Computed values

Rb2CuInCl6 in Fm-3m / HSEsol / magnetic moment 0.00 μB/atom
GdOBr in R-3m / r2SCAN+rVV10 / magnetic moment 0.00 μB/atom
Gd2ZnSb4 in P-4m2 / r²SCAN / magnetic moment 0.00 μB/atom
K2CdSiS4 in C2 / r2SCAN+rVV10 / density 2.81 g/cm³ / energy above competing phases 30 meV/atom / cohesive energy 3.69 eV/atom
Ca2AgBiS4 in Cmmm / r²SCAN / volume 22.8 Å³/atom
NaCaBi in P6_3/mmc / r2SCAN+rVV10 / shear modulus 16 GPa / Young's modulus 42 GPa
hafnium pyroarsenate (HfAs2O7) in R-3 / HSE06 / calculated least direct gap 6.42 eV / density 4.20 g/cm³ / energy above competing phases 23 meV/atom
KCoS2 in C2/c / r²SCAN / volume 23.9 Å³/atom
LiCrGeO4 in Cmcm / a test of r2SCAN+U's magnetic order (no splitting calculated) / mean altermagnetic splitting in HSE06 0.000 eV
orthorhombic Bi2Se3 in Pnma / GGA-PBE / formation energy -0.37 eV/atom [measured: Bi2Se3 (R-3m): formation enthalpy = -140.2 kJ/mol, or -0.2906 eV/atom (298 K)]
RhSn4 in I4_1/amd / GGA-PBE / density 7.60 g/cm³ / energy above competing phases 88 meV/atom / cohesive energy 3.85 eV/atom / states at Fermi level 0.55 per eV per atom
NiPt2Zn in I4/mmm / r²SCAN / formation energy -0.38 eV/atom
magnesium orthotellurate (Mg3TeO6) in R3 / r²SCAN / formation energy -2.33 eV/atom
sodium peroxide (Na2O2) in Immm / r²SCAN / volume 12.9 Å³/atom [measured: Na2O2 (P-62m): volume = 12.40 Å³/atom (diffraction)]
brucite magnesium hydroxide / vdW-DF3-opt2 / magnetic moment 0.00 μB/atom
Mn2WBr7 in C2/m / r2SCAN+U+rVV10 / density 4.76 g/cm³
chalcopyrite MgSiN2 in I-42d / HSE06 / calculated least direct gap 4.97 eV / density 3.17 g/cm³ / energy above competing phases 33 meV/atom [measured: MgSiN2 (Pna21): smallest direct gap = 6.35 eV (film, optical transmittance), density = 3.12 g/cm³ (X-ray density, X-ray powder diffraction)]
MnFeInO4 in R3m / r2SCAN+U / magnetic moment 0.00 μB/atom
UNbB4 in Pbam / r²SCAN / formation energy -0.60 eV/atom
CrOsO4 in I4_1md / r2SCAN+U / spin polarisation of a current along its best direction 73 % / largest altermagnetic splitting 0.75 eV / mean altermagnetic splitting 0.148 eV / lead of the best altermagnetic order over the best other 21.3 meV per magnetic atom
Al2CrBO6 in P2_1 / r2SCAN+U / largest atomic moment 2.32 μB / magnetisation 0.00 T / lead of parallel spins over the best other order -1.8 meV per magnetic atom
Cu2HfSe3 in C2/m / r2SCANh / formation energy -0.92 eV/atom
YAcS3 in Pnma / r2SCAN+rVV10 / calculated band gap 1.15 eV
Na3Cu2SiP3 in C2/m / r2SCAN+rVV10 / calculated least direct gap 0.63 eV